- AlSbSe (space group P21/m), lattice parameters set to AlAsSe values: rev-vdW-DF2 K0 32 GPa
- Ra2Sr2SiGe (space group P-4m2): PET-MAD-S 1.6 (machine-learned potential) K0 29 GPa
- Ag4ZrTe4 (space group I-42m): PET-OMat-S (machine-learned potential) K0 34 GPa
- ScHfP2 (space group R-3m): MACE-MPA-0 (machine-learned potential) K0 113 GPa
- CoPd4Ni2Au (space group P4mm): EAM (force field) K0 170 GPa
- LaPdPtGe2 (space group F222), F222-ordered: MACE-MPA-0 (machine-learned potential) K0 96 GPa
- V2Ag5 (space group I4/mmm): MACE-MPA-0 (machine-learned potential) (remark: doubtful: it relaxed to a cell whose proportions differ from the given one's by over 8%) K0 88 GPa
- Ti2VIr2CoAl2 (space group I222): PET-OMat-S (machine-learned potential) K0 182 GPa
- Al2Te3 (space group I41md): r²SCAN K0 21 GPa
- C18H10S4 (space group P-1): rVV10 (remark: doubtful: the cell isn't fully relaxed) K0 15 GPa
- FeRh2Al3 (space group P4/mmm): HSE06 K0 211 GPa
- Ti2NbTe4 (space group C2/m): PET-OMat-S (machine-learned potential) K0 54 GPa
- Ni9AuSn2 (space group P4/mmm): GGA-PBEsol K0 195 GPa
- MoS2 (space group R-3m), on the lattice of NbS2: r2SCAN+D3(BJ) K0 29 GPa [experiment: unstrained MoS2 (P63/mmc): bulk modulus 53.4 GPa]
- Hf3V3GeSi2 (space group P-62m): GGA-PBEsol K0 170 GPa
- MgLa2NbO6 (space group R-3): PET-OMat-S (machine-learned potential) K0 147 GPa
- Cs2RuI6 (space group Fm-3m): MACE-MPA-0 (machine-learned potential) K0 8 GPa
- CaRhPtSi2 (space group I-4m2): SevenNet-l3i5 (machine-learned potential) K0 121 GPa
- Ba2PbS3 (space group P-3m1): PET-OMAD-S (machine-learned potential) K0 47 GPa
- Sr2CdSeO6 (space group Fm-3m), lattice parameters set to Ba2CdSeO6 values: r²SCAN K0 100 GPa
- Mg2Hg2SeTe3 (space group R3m): MACE-MPA-0 (machine-learned potential) K0 35 GPa
- Co2Ag3Al2 (space group C2/m): EAM (force field) (remark: doubtful: it relaxed to a cell whose proportions differ from the given one's by over 8%) K0 129 GPa
- CdPtAu6 (space group I4/mmm): GGA-PBEsol K0 173 GPa
- ScNi3B2 (space group P6/mmm): vdW-DF2 K0 183 GPa
- HfAgZn2 (space group Fm-3m): HSE12 K0 108 GPa
- BaPbGe2O6 (space group Fm-3m), lattice parameters set to SrPbGe2O6 values: r²SCAN K0 223 GPa
- EuHg (space group R-3m): PET-OMat-S (machine-learned potential) (remark: doubtful: it relaxed to a cell whose proportions differ from the given one's by over 8%) K0 28 GPa
- WB2 (space group R-3m): BEEF-vdW K0 309 GPa [experiment: WB2 (P63/mmc): bulk modulus 349 GPa (powder, ultrasonic)]
- Rn (space group Fm-3m), started as R-3m: BEEF-vdW K0 3 GPa
- Co2Cu2Ni (space group P-1), P-1 configuration, 61% heteroatomic pairs: r²SCAN K0 183 GPa
- Au2Al2SeS3 (space group C2), lattice parameters set to Ag2Al2SeS3 values: PET-MAD-S 1.6 (machine-learned potential) K0 33 GPa
- Cd6S2SeTe3 (space group P3m1): PET-OMat-S (machine-learned potential) K0 40 GPa